r2SCAN run on Al3Mo2V2(0001) surface (R-3m), 6.1 Å film finished: nearest-neighbor distance averaged over all atoms = 2.521 Å, separation of the film's two opposite outermost atomic planes = 5.091 Å, separation of the closest pair of atoms = 2.503 Å
PBEsol run on Al4Au3Ca2Mg (C222), tin-on-aluminum substitution (site 3 of 3), 1 in 12 (remark: doubtful: it relaxed to a cell whose proportions differ from the given one's by over 8%) finished: density of electronic states g(E) within roughly 0.4 eV on either side of the Fermi level = 0.495 states/eV per atom
r2SCAN run on AgCo4Nb (F-43m), neutral interstitial hydrogen, 24-atom cell finished: displacement d_max of the most displaced host atom = 0.165 Å
r2SCAN run on ordered BaCaZn0.75Cd0.25 (Cm) finished: density = 3.517 g cm⁻³, nearest-neighbor distance averaged over all atoms = 3.097 Å, a-axis length = 8.883 Å, b-axis lattice constant = 9.197 Å, c = 11.98 Å, conventional unit cell angle β = 100.7 °
vdW-DF-cx run on FeIr2 (P21/m), neutral H interstitial, 24-atom cell, Ir-rich (remark: doubtful: it includes the strain energy of another functional's geometry) finished: formation enthalpy = 0.53 eV
vdW-DF-C09 run on Ca4Bi6O13 (Amm2) finished: computed widest band gap in the vicinity of the Fermi level = 1.766 eV, computed energy of the lowest unoccupied state relative to the highest occupied state = 1.766 eV; vs experiment: band gap = 2.82 eV (powder, diffuse reflectance)
HSE06 run on AgCu2Sn4 (R-3m) (remark: doubtful: it includes the strain energy of another functional's geometry) finished: formation enthalpy = 0.04 eV per atom
r2SCAN run on Sr2Pd5P2 (P4/mmm), Ca substituting for Sr (16-fold site), 1 in 8 finished: energy of substitution = -0.20 eV
r2SCAN run on La2P4Rh3Zn (P-4m2), neutral phosphorus vacancy defect (site 2 of 3), 30-atom cell finished: density of electronic states g(E) within roughly 0.4 eV on either side of the Fermi level = 0.387 states/eV per atom
HSE06 run on As4BeGe2Zn (I-4) finished: computed direct gap Eg,dir = 1.567 eV
PBEsol run on Ba2PdSr2 (P4/mmm), neutral interstitial nitrogen, 30-atom cell, from the pure elements finished: formation enthalpy = -1.27 eV
r2SCAN run on palmierite-type O8Sr3V2, bromine-on-oxygen substitution (2-fold site), 1 in 16 (remark: doubtful: the cell's symmetry or starting geometry may have kept it from a lower structure) finished: computed widest band gap in the vicinity of the Fermi level = 3.260 eV, computed energy of the lowest unoccupied state relative to the highest occupied state = 0.000 eV; vs experiment: undoped O8Sr3V2 (R-3m): band gap = 3.75 eV (powder, UV-vis diffuse reflectance)
HSE06 run on Br2Yb(010) surface (Pbca), 13.5 Å film (remark: doubtful) finished: computed direct gap Eg,dir = 3.190 eV
PBEsol run on BFe6Si2 (P-62m) finished: average volume per atom = 10.4 A^3/atom
PBEsol run on MgSn3 (I4/mmm), indium-on-tin substitution (site 2 of 2), 1 in 24 finished: density of electronic states g(E) within roughly 0.4 eV on either side of the Fermi level = 0.487 states/eV per atom
r2SCAN run on Ag6Ga8In (R-3), neutral silver on the gallium site (9-fold site), 30-atom cell, from the pure elements finished: formation enthalpy = 0.00 eV
WC run on Ba3O9Ru2Sc (P-3m1), lanthanum-on-barium substitution (site 1 of 2), 1 in 6 finished: density of electronic states g(E) within roughly 0.4 eV on either side of the Fermi level = 0.535 states/eV per atom, total magnetic moment per cell = 0.000 Bohr magnetons, maximum local spin moment = 1.004 Bohr magnetons
HSE06 run on chalcopyrite P2SnZn, bismuth-on-phosphorus substitution, 12.5% Bi finished: a-axis length = 5.768 Å, c = 11.54 Å, ⟨dNN⟩ (dopant site, 4-fold coordination) = 2.731 Å, change in average atomic volume = 5.445 %
SG4 run on Ge2Si7Sn3 (P3m1), aluminum-on-silicon substitution (site 7 of 7), 1 in 21 finished: energy of substitution = 0.64 eV
PET-OMat-S (machine-learned potential) run on Ni2YZn(001) surface (Pmma), 13.0 Å film finished: surface formation energy = 0.79 J m-2
HSE06 run on LuTlS2 (R-3m) finished: a-axis length = 3.955 Å, c = 22.59 Å, density = 7.216 g cm⁻³, nearest-neighbor distance averaged over all atoms = 2.845 Å, separation of the closest pair of atoms = 2.712 Å; vs experiment: a = 3.98, c = 22.59 Å (alpha-NaFeO2 type)
BEEF-vdW run on CrIr3 (Pm-3m), gold-on-iridium substitution, 1 in 24 finished: density of electronic states g(E) within roughly 0.4 eV on either side of the Fermi level = 0.807 states/eV per atom, spin polarisation near the Fermi level = 37.91 %, maximum local spin moment = 2.005 Bohr magnetons
r2SCAN run on ScGaAl (P-6m2), Cd substituting for Ga, 1 in 12 finished: a-axis length = 4.372 Å, c = 3.244 Å, ⟨dNN⟩ (dopant site, 3-fold coordination) = 2.565 Å, change in average atomic volume = 1.034 %
BEEF-vdW run on C4SiTaZr2(11-20) surface (P3m1), 8.5 Å film (remark: doubtful: it includes the strain energy of another functional's geometry) finished: surface formation energy = 1.47 J m-2
r2SCAN+SOC run on Al5Rh (I4/mcm), neutral aluminum vacancy defect (9-fold site), 48-atom cell, Al-rich finished: formation enthalpy = 1.45 eV
r2SCAN run on NiPZr4 (P4/mcc) finished: density of electronic states g(E) within roughly 0.4 eV on either side of the Fermi level = 0.849 states/eV per atom
r2SCAN run on In2GaAl2As5 (Imm2) finished: average volume per atom = 25.0 A^3/atom
PBEsol run on AgIn2SbTe2(110) surface (Cmc2_1), 13.7 Å film finished: surface formation energy = 0.25 J m-2
r2SCAN run on AuCaZn3, (100) surface slab, about 8 Å thick, with Cu for the outermost Au finished: work function Φ = 3.53 eV
AM05 run on ordered Ge0.8Si0.2 (C2/m), neutral germanium vacancy defect (site 4 of 4), 30-atom cell, Si-rich (remark: doubtful: it includes the strain energy of another functional's geometry) finished: formation enthalpy = 2.66 eV
r2SCAN run on SbTeY2 (R-3m), neutral interstitial oxygen, 28-atom cell, from the pure elements finished: formation enthalpy = -4.02 eV
HSE06 run on CaCs2I4(100) surface (I4/mmm), 6.0 Å film finished: nearest-neighbor distance averaged over all atoms = 3.297 Å, separation of the film's two opposite outermost atomic planes = 3.903 Å, separation of the closest pair of atoms = 3.035 Å